DFT results

CoNi3Ge2Si2 (Pm) (+1.6% biaxial strain in the (010) plane) was studied in LDA, where its computed band gap equals 0.00 eV.

A sheet of Nb2MoReSeS7 was studied in GGA-PBE, where its density of states N(E) averaged over approximately EF ± 0.2 eV equals 0.339 states/eV per atom.

Within GGA-PBE, CsOs2O6 (Fd-3m) (+1% uniaxial strain along [001]) is found to have a density of states N(E) averaged over approximately EF ± 0.4 eV of 0.653 states/eV per atom, an E_strain of 0.768 meV atom⁻¹ and a uniaxial stress (tension positive) of 1.800 GPa.

AgH4SbO4 (P2/m, #10) (in the unit cell of AgH4AsO4) was studied in PBE+D3(BJ), where its average nearest-neighbor distance equals 1.255 Å and its avg. NN distance at the Sb site (6 neighbors) equals 2.293 Å.

MgFBr (P63/mmc) (+2.4% uniaxial strain along [1-100]) was studied in r²SCAN, where its mh* (harmonic average over directions) equals 1.646 m_e, its E_strain equals 0.231 meV atom⁻¹ and its uniaxial stress (tension positive) equals 0.148 GPa.

Within GGA-PBEsol, erniggliite (Tl2As2SnS6) (remark: doubtful) is found to have a static relative permittivity of 18.8.

Within rVV10, MoPtS3Se (Pm, #6) is found to have a magnetization M of 0.01 μB/atom.

Within GGA-PBEsol, HfTi2NbN4 (P4mm, #99) is found to have a mean atomic volume of 10.2 Å³ per atom.

Within MACE-MPA-0 (machine-learned potential), IrRhPd2 (C2/m, #12) is found to have a mean atomic volume of 14.7 Å³ per atom.

Within revTPSS, rock-salt HfN (Fm-3m, #225) is found to have a mean atomic volume of 11.5 Å³ per atom. When HfN (Fm-3m) is measured, the volume is 11.53 Å³/atom (diffraction).

Within GGA-PBE, AuScO2 (P3m1, #156) is found to have a computed band gap of 0.18 eV.

SrSiS2F2 (Pmn21, #31) was studied in PET-MAD-S 1.6 (machine-learned potential) (remark: doubtful: it includes the strain energy of another functional's geometry), where its ΔEf equals -2.20 eV/atom.

FeNbS4 (P-6m2, #187) (+4.5% equibiaxial strain in (0001)) was studied in rev-vdW-DF2, where its strain perpendicular to the (0001) plane equals -2.300 %.

Within MACE-MPA-0 (machine-learned potential), Ti5NbO10 (Amm2) is found to have a bulk modulus B0 of 141 GPa.

Within GGA-PBEsol, Zn5STe4 (R3m, #160) (+1.2% equibiaxial strain in (0001)) is found to have a strain perpendicular to the (0001) plane of -0.744 %.

BiTaBr8 (P2/m) was studied in PBE+D3(BJ), where its avg. NN distance at the Bi site (6 neighbors) equals 2.908 Å.

hexagonal WO3 (P6/mmm, #191) was studied in GGA-PBEsol, where its computed band gap equals 0.64 eV. When WO3 (hexagonal, P6/mmm) is measured, the optical gap is 3.17 eV (nanostructure, hydrothermal nanosheet film grown with 20% ethanol, UV-Vis Tauc plot).

Ag2S (Cmcm) (+2.4% biaxial strain in the (100) plane, other dimensions held) was studied in GGA-PBEsol, where its average nearest-neighbor distance equals 2.418 Å, its shortest bond length from Ag to its first coordination sphere equals 2.379 Å and its largest Ag–ligand distance in the first coordination shell equals 2.650 Å.

MnZnTe2 (P-4m2) (+1.5% biaxial strain in the (001) plane) was studied in MACE-MPA-0 (machine-learned potential), where its mean atomic volume equals 31.6 Å³ per atom.

Within GGA-PBEsol, BaPbBr6 (R-3m) (remark: doubtful: the cell is unstable against strain in DFT) is found to have an elastic constant C11 of 8.98 GPa, an elastic constant C12 of 15.32 GPa, an elastic constant C13 of 23.99 GPa, an elastic constant C33 of 62.69 GPa and an elastic constant C44 of 10.91 GPa.

Ag6BiSbSe6 (R3) (+3% shear strain between [11-20] and [1-100]) was studied in RPBE, where its computed minimum direct band gap equals 1.240 eV.

w-BN (P63mc, #186) (+2.4% equibiaxial strain in (0001)) was studied in GW (G0W0 from PBE), where its computed minimum direct band gap equals 9.743 eV. As measured, BN (hexagonal (layered), P63/mmc) has a smallest direct gap of 6.42 eV (film, 300 K, photocurrent excitation spectroscopy).

Within GGA-PBE, PbCaTiSnO6 (F-43m, #216) is found to have an electron effective mass of 0.85 m_e.

Within MACE-MPA-0 (machine-learned potential), AsSe (Fm-3m, #225) is found to have a mean atomic volume of 22.0 Å³ per atom. Experiment gives AsSe (P21/c) a volume of 26.65 Å³/atom (diffraction).